DFT results

PBEsol+DMFT at 600 K with a fixed double counting predicts that Ti2NbPd (space group P4/mmm) has a magnetic-ion PDOS normalized to the total DOS at the poorer DMFT gap edge (0 when the gap is absent or determined by a wide band) of 0.00 %.
r2SCAN predicts that a (110)-oriented surface of ReN2 (space group No. 14) has a γ_surf of 2.1 J/m2.
HSE06 gives Cu4Te3S (space group No. 25) a calculated electronic band gap of 0.0 eV.
r2SCAN predicts that a (02-21)-oriented surface of Zr2FeCo3 (space group No. 166) has a γ_surf of 2.4 J/m2.
PBEsol gives ZnNi2O4 (space group No. 88) (remark: the magnetic order is undecided) a magnetic moment per atom of 0.3 μ_B/atom.
r2SCAN predicts that NaCaAsO4 (space group No. 63) has a ΔHf of -2.3 eV per atom.
PBEsol+DMFT at 600 K with a fixed double counting, paramagnetic predicts that Nb2Mn3Ni (space group No. 194) has a band gap of the paramagnetic state from DMFT of 0.0 eV, a mass enhancement m*/m from DFT+DMFT of 1.89, a γ_DMFT per f.u. of 26.5 mJ/(mol K²), a highest DMFT-calculated instantaneous local moment along the quantization axis of 2.40 μB and a maximum persistent local magnetic moment along one axis in the paramagnetic state (DMFT) of 1.16 μB.
r2SCAN predicts that TiGeSb (space group No. 129) has a V/N of 19 Å³/atom. Experimentally, it has a volume of 18.76 Å³/atom (295 K, diffraction).
r²SCAN+rVV10 gives Bi2InSe4I (space group No. 63) a modulus of rigidity of 15 GPa and a Young's modulus of elasticity of 39 GPa.
the RPA on a reaction (on r²SCAN's orbitals, with some energies from r²SCAN) gives chalcopyrite MgSnAs2 (remark: with the correction of another form of a product) a RPA reaction energy for release of solid As of 0.26 eV per As atom.
r²SCAN+U predicts that CsMgFeF6 (space group Imma) has a modulus of rigidity of 35 GPa and a Young's modulus of elasticity of 88 GPa.
r2SCAN predicts that a (012)-oriented surface of Zr2NiAs (space group No. 11) (treated as non-magnetic) has an electron work function of 3.7 eV.
HSE06 predicts that frankdicksonite (BaF2) has a calculated smallest direct band-gap energy Eg,dir of 8.88 eV and a calculated fundamental gap including spin–orbit effects of 8.75 eV. In the lab, BaF2 (Fm-3m) shows a smallest direct gap of 11.0 eV (fluorite, single crystal, Γ15-Γ1 interband transition, above exciton peak, reflection spectra) and a band gap of 10.6 eV (probably a direct gap, at 298 K, by two-photon absorption).
r2SCAN gives a (11-2)-oriented surface of Sc2Re2B2C (space group No. 12) a γ_surf of 2.5 J/m2.
r2SCAN gives SmAu3Al7 (space group No. 167) a modulus of rigidity of 71 GPa and a Young's modulus of elasticity of 177 GPa.
r²SCAN+rVV10 predicts that AuInI4 (space group No. 82) has a ΔHf of -0.4 eV per atom.